Calculated properties

CdSbP in P4122
functional: DFT-r2SCAN
magnetic moment per atom: 0.00 μ_B/atom

KSrBi in Pnma
functional: r2SCAN+rVV10
magnetic moment per atom: 0.00 μ_B/atom

Zr(TeO3)2 in Pa-3
functional: PBE0
magnetic moment per atom: 0.00 μ_B/atom

TiNb in Pnma
functional: r2SCAN+D4
remark: the magnetic order is undecided
magnetic moment per atom: 0.00 μ_B/atom

Ca3Rh in C2/m
functional: vdW-DF-cx
magnetic moment per atom: 0.00 μ_B/atom

V2Au3N in P-3m1
functional: DFT-r2SCAN
magnetic moment per atom: 0.00 μ_B/atom

Ge13Se3 in Cmcm
functional: DFT-HSE06
magnetic moment per atom: 0.00 μ_B/atom

cotunnite-type ZrO2
functional: DFT-r2SCAN
magnetic moment per atom: 0.00 μ_B/atom

ZnWMoN4 in R3m
functional: DFT-r2SCAN
magnetic moment per atom: 0.00 μ_B/atom

2H-BaCoO3 in P63/mmc
functional: DFT-r2SCAN
remark: the magnetic order is undecided
magnetic moment per atom: 0.20 μ_B/atom

TiV2Ni6 in Immm
functional: DFT-r2SCAN
remark: the magnetic order is undecided
magnetic moment per atom: 0.00 μ_B/atom

BaMg2BiSb in P3m1
functional: DFT-r2SCAN
magnetic moment per atom: 0.00 μ_B/atom

monoclinic CoV2O6
functional: r2SCAN+U
magnetic moment per atom: 0.00 μ_B/atom
experiment: saturation moment per atom 0.5 μB (powder, in a saturating field, 2 K, SQUID-VSM)

ZrNbS4 in P-3m1
functional: r2SCAN+rVV10
remark: the magnetic order is undecided
magnetic moment per atom: 0.10 μ_B/atom

TlFeF4 in P21/m
functional: r2SCAN+U
magnetic moment per atom: 0.00 μ_B/atom

ThOs2 in P63/mmc
functional: DFT-r2SCAN
magnetic moment per atom: 0.00 μ_B/atom

Ac2Ti2O7 in Pnma
functional: DFT-r2SCAN
magnetic moment per atom: 0.00 μ_B/atom

Mo2AlGe3 in P4mm
functional: DFT-r2SCAN
magnetic moment per atom: 0.00 μ_B/atom

WMo2Tc in Fm-3m
functional: DFT-r2SCAN
magnetic moment per atom: 0.00 μ_B/atom

ordered Zr0.75Ti0.25N in Pm-3m
functional: DFT-r2SCAN
remark: the magnetic order is undecided
magnetic moment per atom: 0.00 μ_B/atom

Li4MgZr15N20 in I4/m
functional: DFT-r2SCAN
magnetic moment per atom: 0.00 μ_B/atom

ordered Ga0.2Al0.8P in Cmc21
functional: r2SCAN+rVV10
magnetic moment per atom: 0.00 μ_B/atom

Lu2O3 in C2/c
functional: DFT-HSE06
magnetic moment per atom: 0.00 μ_B/atom

Sc4Zr3NbN8 in I4/mmm
functional: DFT-r2SCAN
magnetic moment per atom: 0.00 μ_B/atom

Zn(OH)2·H2O in P1
functional: DFT-PBEsol
magnetic moment per atom: 0.00 μ_B/atom

Hg3Cd3Zn2S8 in R3m
functional: r2SCAN+rVV10
magnetic moment per atom: 0.00 μ_B/atom

HfP2O6 in P21
functional: DFT-r2SCAN
magnetic moment per atom: 0.00 μ_B/atom

Mg3B3C3Bi in R3
functional: DFT-r2SCAN
magnetic moment per atom: 0.00 μ_B/atom

PbGe4Te5 in R3m
functional: r2SCAN+rVV10
magnetic moment per atom: 0.00 μ_B/atom

DyTa3S6 in P6322
functional: DFT-r2SCAN
remark: 4f moments left out
magnetic moment per atom: 0.00 μ_B/atom

Cs4CuCdSnAs in P21/m
functional: DFT-r2SCAN
magnetic moment per atom: 0.00 μ_B/atom

AlN in R-3c
functional: DFT-r2SCAN
magnetic moment per atom: 0.00 μ_B/atom